Within r2SCAN+rVV10, an orthorhombic Pb3CdS4(100) slab [Imm2, #44] (t_film = 8.1 Å) is found to have an EA of 3.23 eV.
A lead atom occupying a platinum lattice site (PbPt) in L12 FePt3 [Pm-3m, #221] (sublattice concentration 1/24) was studied in PBEsol (remark: not the ground state), where its energy of substitution equals 1.34 eV.
Within WC, Cd substituting for Pd (12-fold site) in SrPd3P [C2/m] (1 in 18) (remark: doubtful: it includes the strain energy of another functional's geometry) is found to have an energy of substitution of 0.74 eV.
Within PET-OMat-S (machine-learned potential), an orthorhombic Ta5NbMo6(001) slab [Immm, #71] (t_film = 20.3 Å) is found to have a surface formation energy of 2.61 J/m^2.
a hexagonal HfZr2(10-10) slab [P6/mmm, #191] (t_film = 12.9 Å) was studied in HISS, where its mean density of states in a window of roughly ±0.2 eV centred on EF equals 0.653 states/eV per atom.
gamma-magnesium orthosilicate was studied in PBEsol, where its volume per atom equals 9.4 Å3/atom. In the lab, it shows a volume of 9.36 Å³/atom (diffraction).
Neutral sulfur on the selenium site (SSe) in tetragonal Sc5Se4S [I4/m, #87] (30-atom cell, μi = μi(pure element)) was studied in PBEsol, where its ΔEf equals -0.59 eV.
Within PBEsol, an orthorhombic Cu2SiS3(110) slab [Cmc2_1, #36] (t_film = 16.3 Å) is found to have an E_vac − E_VBM of 5.38 eV.
Within MS-B86bl, a cubic Rb2AgRhCl6(110) slab [Fm-3m, #225] (t_film = 7.0 Å) (remark: doubtful: it includes the strain energy of another functional's geometry) is found to have a surface formation energy of 0.15 J/m^2.
Within PBEsol, a neutral V vacancy (next to 1 Co and 7 Mn) in V2Mn3CoSi2 [R3m] (32-atom cell) is found to have a mean density of states in a window of roughly ±0.4 eV centred on EF of 0.634 states/eV per atom, a spin polarization near the Fermi level of -36.46 %, a M_tot per cell of 4.994 μB and a largest local magnetic moment (spin contribution) of 1.117 μB.
Within PBEsol, monoclinic Pb2Sn2MgCdSe6 [C2, #5] is found to have a formation energy per atom of -0.58 eV/atom.
SiSn [Pmna] was studied in HSE06, where its theoretical VBM–CBM gap equals 0.00 eV.
rhombohedral Mg2Pb3S3Se2 [R3m, #160] was studied in r2SCAN, where its formation energy per atom equals -0.99 eV/atom.
Within TASK, Ag2AlGaS2Te2 [C2] is found to have a theoretical VBM–CBM gap of 2.09 eV.
an orthorhombic Sr3Al2Si2(010) slab [Immm, #71] (t_film = 9.5 Å) was studied in PBEsol, where its surface formation energy equals 0.89 J/m^2.
a monoclinic Ba2ZnNAs(010) slab [P2_1/m, #11] (t_film = 4.1 Å) was studied in HISS, where its EA equals 1.21 eV.
Within HSE06, a neutral oxygen self-interstitial (O(i)) in trigonal BaMnPtO6 [P312, #149] (27-atom host supercell) is found to have a theoretical maximum gap around the Fermi energy of 1.491 eV, a theoretical occupied-unoccupied gap of 0.953 eV, a M_tot per cell of 5 μB and a largest local magnetic moment (spin contribution) of 2.851 μB.
Within HSE06, CsNaCd2Sb2 [P-3m1] is found to have a theoretical lowest direct band-gap energy E_dir of 0.360 eV.
A neutral Te vacancy in Zn4Se3Te [Pmm2] (32-atom cell, from the pure elements) was studied in HSE06+D3(BJ) (remark: doubtful: it includes the strain energy of another functional's geometry), where its ΔEf equals 2.48 eV.
Within r2SCAN, monoclinic Rh3NiB2 [C2/m, #12] is found to have a formation energy per atom of -0.30 eV/atom.
Within r2SCAN, a tetragonal ScNi5Al4(110) slab [P4/mmm, #123] (t_film = 6.1 Å) is found to have an avg. NN distance rNN of 2.442 Å, a slab thickness d between the centres of the outermost atoms of 4.695 Å and a smallest interatomic separation of 2.331 Å.
Within rVV10, an arsenic atom occupying a sulfur lattice site (AsS) (next to 2 Sn and 1 Zr) in monoclinic ZrTiSn2S8 [P2/m, #10] (sublattice concentration 1/16) is found to have an energy of substitution of 1.85 eV.
A rhenium atom occupying an iron lattice site (ReFe) in cubic Be4FeSi [F-43m, #216] (sublattice concentration 1/8) was studied in r2SCAN, where its lattice parameter a equals 5.846 Å, its mean dopant–neighbour distance over the 16 closest atoms equals 2.480 Å and its relative change in volume per atom equals 1.887 %.
A neutral vacant lead site (VPb) (site 1 of 3) in orthorhombic Pb4S3Te [Amm2, #38] (32-atom cell, μi = μi(pure element)) was studied in MS2 (remark: doubtful: it includes the strain energy of another functional's geometry), where its ΔEf equals 2.27 eV.